First-principles data

Within r2SCAN0, ZnAs2 (space group P21/c) (on the r2SCAN structure) is found to have a calculated VBM–CBM gap of 1.6 eV. Experiment gives it a band gap of 1.05 eV (monoclinic, exciton optical spectroscopy).
Within r2SCAN meta-GGA, Pb2MnO4 (space group P-421c) is found to have a calculated VBM–CBM gap of 1.8 eV.